KCdGeO$_{3}$F (No. 187), in the KSrGeO$_{3}$F lattice
functional: DFT (LDA)
theoretical smallest direct gap: 0.427 eV

AlAsSiS (No. 156)
functional: LAK
theoretical smallest direct gap: 2.710 eV

Mg2CdZnO4 (P3m1)
functional: GW (G₀W₀@r²SCAN)
theoretical smallest direct gap: 2.312 eV

GaB$_{2}$NAs$_{2}$ (No. 156)
functional: HISS
theoretical smallest direct gap: 1.385 eV

Ta$_{4}$Ir$_{5}$Bi$_{5}$ (No. 82), in the Ta$_{4}$Ir$_{5}$Sb$_{5}$ lattice
functional: DFT-HSE06
theoretical smallest direct gap: 1.899 eV

wolframite InTaO4 (P2/c), +1% biaxial strain in the (001) plane, other dimensions held
functional: DFT-PBEsol
theoretical smallest direct gap: 3.700 eV

KAg3HgC6N6 (P312)
functional: evGW0@r²SCAN
theoretical smallest direct gap: 5.131 eV

Pb$_{2}$CdSnTe$_{4}$ (No. 160), P = 1.5 GPa
functional: SCAN
remark: doubtful: the gap is so narrow that the bands may be crossed or inverted
theoretical smallest direct gap: 0.644 eV

GaSe2 (P1)
functional: SCAN
theoretical smallest direct gap: 0.901 eV

β-Li$_{3}$N (No. 194), applied [11$\bar{2}$0]–[1$\bar{1}$00] shear of +4.5%
functional: DFT-PBEsol
theoretical smallest direct gap: 2.135 eV

Ca2SnGeO6 (I4/m), on the lattice of Ca2TiGeO6
functional: evGW@r²SCAN
theoretical smallest direct gap: 6.055 eV
median energy of the optical transitions: 13.27 eV

NaLiSc$_{2}$S$_{4}$ (No. 156), ε$_{biax}$ = -1.5% in the (0001) plane
functional: DFT-HSE06
theoretical smallest direct gap: 3.483 eV
hole mass (harmonic mean over directions): 0.499 m_e
energy relative to the unstrained cell: 4.436 meV/atom
mean in-plane stress, positive in tension: -2.405 GPa

GaBN2 (P-6m2), at 4 GPa
functional: DFT (LDA)
theoretical smallest direct gap: 1.329 eV

Ne (No. 225)
functional: HISS
theoretical smallest direct gap: 16.07 eV
measured: Ne (Fm-3m): band gap = 21.58 eV (at an unstated temperature, by optical transmission, on a film)

Ag$_{2}$PbSnO$_{4}$ (No. 187), P = 12 GPa
functional: DFT-r2SCAN
remark: doubtful: the gap is so narrow that the bands may be crossed or inverted
theoretical smallest direct gap: 0.685 eV

BiBr$_{3}$ (No. 14), uniaxially strained by -0.5% along [010]
functional: rev-vdW-DF2
theoretical smallest direct gap: 2.614 eV

Ag2MgZrSeS3 (Pm)
functional: DFT-HSE06
theoretical smallest direct gap: 1.822 eV

C$_{2}$Br$_{3}$N (No. 14), P = 1.5 GPa
functional: GW (G₀W₀@r²SCAN)
theoretical smallest direct gap: 5.897 eV

MgHgZnSe$_{3}$ (No. 44), in the MgHgZnS$_{3}$ lattice
functional: HLE17
theoretical smallest direct gap: 1.891 eV

LiBSe$_{2}$ (No. 122)
functional: M08-HX
theoretical smallest direct gap: 4.572 eV

C$_{10}$H$_{10}$Br$_{4}$N$_{2}$Pt (No. 12), applied [001]–[010] shear of +4.5%
functional: HSE06+D3
theoretical smallest direct gap: 1.786 eV
energy relative to the unstrained cell: -0.040 meV/atom
shear stress: 0.019 GPa

SO$_{2}$ (No. 41), P = 6 GPa
functional: DFT-r2SCAN
theoretical smallest direct gap: 3.441 eV

Au$_{5}$FCl$_{4}$ (No. 139)
functional: HSE06@PBE
theoretical smallest direct gap: 2.306 eV

SrCaS$_{2}$O$_{8}$ (No. 148)
functional: DFT-HSE06
theoretical smallest direct gap: 8.071 eV
hole mass (harmonic mean over directions): 2.863 m_e